Calculated properties

double perovskite CaHe2ZrF6 was studied in HSE06 hybrid DFT, where its formation energy from the elements equals -3.2 eV per atom. The (010) surface of BaSrCrO4 (P21/m) (5.8 Å film) was studied in GGA-PBEsol, where its magnetic moment per atom equals 0.3 μ_B/atom. Within r2SCAN meta-GGA, the (110) PtPd8As2 surface (C2/m, #12) (7.7-Å-thick slab) is found to have a surface energy γ of 1.4 J/m^2. CaCu2As2 (Cmme, #67) was studied in DFT-LDA, where its electronic density of states near the Fermi level (within about 0.4 eV) equals 0.292 states/eV per atom. the (111) Ni2As surface (Fm-3m, #225) (12.5-Å-thick slab) was studied in DFT-LDA, where its work function equals 4.8 eV. the (010) BaHOBr surface (Pnma, #62) (6.5-Å-thick slab) was studied in HLE17, where its ionization energy equals 7.1 eV. A (0001) thin film of TaCo2Ni (approximately 12 Å thick, indexed in the ordered unit cell, with Cu on the outermost Co sites) was studied in HSE06 hybrid DFT, where its electronic density of states near the Fermi level (within about 0.2 eV) equals 0.459 states/eV per atom. In2GaP2Sb (I-4m2, #119) was studied in GGA-PBEsol (remark: without LO-TO splitting), where its highest-frequency Γ mode without LO–TO splitting equals 309 cm⁻¹. Within GGA-PBEsol, the (100) ScAsS surface (P4/nmm, #129) (9.1-Å-thick slab) is found to have a surface energy γ of 1.1 J/m^2. The point defect Tl_{Al} in Ti3AlC (R-3m, #166) (sublattice concentration 1/7) was studied in r²SCAN+rVV10, where its energy of substitution equals 0.5 eV. Within r²SCAN+rVV10, the point defect N_{Se} (site 2 of 2) in Mo4SSe2Te5 (Cm, #8) (sublattice concentration 1/4) is found to have a calculated energy gap between occupied and unoccupied states of 0.000 eV. The neutral point defect Se_{i} in K3AuSe2 (R-3c, #167) (supercell size: 24 atoms, reference: pure elements) was studied in optPBE-vdW (remark: doubtful: it includes the strain energy of another functional's geometry), where its formation energy E_f equals 0.6 eV. the (10-11) Au6Cu7 surface (R-3m, #166) (4.2-Å-thick slab) was studied in r2SCAN meta-GGA, where its work function equals 4.9 eV. The point defect Co_{Cu} in AgCuAl6 (Fm-3m, #225) (sublattice concentration 1/4) was studied in HSE12, where its electronic density of states near the Fermi level (within about 0.4 eV) equals 0.320 states/eV per atom. The point defect Si_{Ga} (site 1 of 2) in Ga2AlN3 (P31m, #157) (sublattice concentration 1/12) was studied in SCAN+rVV10, where its calculated largest energy gap near the Fermi level equals 3.026 eV and its calculated energy gap between occupied and unoccupied states equals 0.000 eV. Experiment gives Ga2AlN3 (alloy, P63mc) a band gap of 4.09 eV (film, photoluminescence peak). Within r²SCAN-L, Pb substituting for In in Ti4AuInC2 (P-6m2) (1 in 4) is found to have an electronic density of states near the Fermi level (within about 0.4 eV) of 0.595 states/eV per atom. Within PBEsol+DMFT, the (110) Y3Co2Zn surface (P4/mmm, #123) (4.7-Å-thick slab) is found to have a largest lasting magnetic moment of any d shell in the paramagnetic regime of 0.315 Bohr magnetons, a largest instantaneous d-shell magnetic moment of 1.447 Bohr magnetons and an effective mass enhancement of 1.297. Within HSE06 hybrid DFT, sodium antimony disulfide (C2/m, #12) is found to have a median photon energy hν for optical transitions of 4.641 eV. The point defect Ni_{Pt} (site 1 of 5) in VPt14Zn (P4/mmm, #123) (sublattice concentration 1/28) was studied in r²SCAN+rVV10, where its energy of substitution equals -0.4 eV. Within GGA-PBEsol, Mn3Fe3Ni4 (P4/mmm, #123) (remark: doubtful) is found to have an average volume per atom of 11 Å^3/atom. Within GGA-PBEsol, a neutral C vacancy in Hf3C2Sn (P63/mmc) (36-atom cell) is found to have an electronic density of states near the Fermi level (within about 0.4 eV) of 0.328 states/eV per atom. Within r2SCAN meta-GGA, CsRhSe2 (P-3m1, #164) is found to have a direction-averaged hole mass m_h (harmonic mean) of 1.238 mₑ. A sheet of CaOCl (C2/m) (2 layers) was studied in r²SCAN+D3(BJ)-ATM, where its direction-averaged hole mass m_h (harmonic mean) equals 1.752 mₑ. Within HISS, an isolated sheet of ScClI2 (C2/m, #12) (layer count 2) is found to have an electron affinity (EA) of 3.6 eV.